DFT-HSE06 run on Zn2Ca3Eu (P4mm) (remark: without LO-TO splitting) finished: highest optical phonon frequency at Γ = 161 cm⁻¹
optB88-vdW run on CsCl-type RhIn (Pm-3m) finished: volume = 17.2 Å^3/atom; vs measured: volume = 16.32 Å³/atom (diffraction)
DFT-PBEsol run on SnCo2Mn (P4/mmm) finished: density of states within about 0.4 eV of the Fermi energy = 0.559 states/eV per atom, electron spin polarization in an energy window around E_F = 30.12 %, largest single-site spin moment (m_max) = 3.172 μ_B; vs measured: SnCo2Mn (L2_1, Fm-3m): ordered moment = 3.6 μB (for Mn)
mBEEF run on hexagonal La2O3 (P-3m1), +0.75% uniaxial strain along [1-100] finished: volume = 16.4 Å^3/atom; vs measured: unstrained La2O3 (Ia-3): volume = 18.62 Å³/atom (diffraction)
DFT-r2SCAN run on Lu3Li2NaS6 (C2/m) finished: enthalpy of formation = -2.11 eV atom⁻¹
DFT-PBEsol run on AlB2P3 (P3m1), at 7.5 GPa finished: phonon-limited basal-plane resistivity at 300 K = 73.16 micro-ohm cm, phonon contribution to the c-axis resistivity at 300 K = 139.3 micro-ohm cm, electron-phonon coupling strength λ = 0.397, mean free path l_e of conduction electrons at 300 K = 5.213 nm
DFT-PBEsol run on AuBa2O2Cl (R-3m) finished: elastic stiffness constant C33 = 63.60 GPa, elastic stiffness constant C44 = 11.91 GPa, Poisson's ratio ν_H in the Hill approximation = 0.363, speed of sound (longitudinal, polycrystalline) = 3.334 km/s, speed of sound (shear waves, polycrystal) = 1.545 km/s, elastic Debye temperature θ_D = 176.8 K
r2SCAN-L run on AgCuHfSe3 (Cmcm) (remark: doubtful: it includes the strain energy of another functional's geometry) finished: enthalpy of formation = -0.73 eV atom⁻¹
PBEsol+DMFT run on Ti2Te (I4/mmm) finished: largest paramagnetic-state d-shell local moment at long times = 0.170 μ_B, largest instantaneous d-shell magnetic moment = 1.694 μ_B, quasiparticle mass renormalisation = 1.236
DFT-PBEsol run on In2Zn2MgO6 (R3m) finished: elastic stiffness constant C13 = 89.26 GPa, elastic stiffness constant C33 = 190.8 GPa, elastic stiffness constant C44 = 47.38 GPa, Poisson's ratio ν_H in the Hill approximation = 0.350, speed of sound (longitudinal, polycrystalline) = 5.920 km/s, speed of sound (shear waves, polycrystal) = 2.841 km/s
DFT-PBEsol run on Sn2AsPS6 (R3) finished: electron effective mass m* = 0.42 m_0
DFT-r2SCAN run on Pd2SrP2 (I4/mmm) finished: density of states within about 0.2 eV of the Fermi energy = 0.357 states/eV per atom, Drude ħω_p (rms average over x, y and z) = 4.965 eV, unscreened plasma energy in the basal plane = 4.396 eV, bare c-axis plasma frequency ω_p,c = 5.942 eV, orientation-averaged ρλ product = 13.71 10⁻¹⁶ Ω m², ab-plane ρ × λ = 16.76 10⁻¹⁶ Ω m²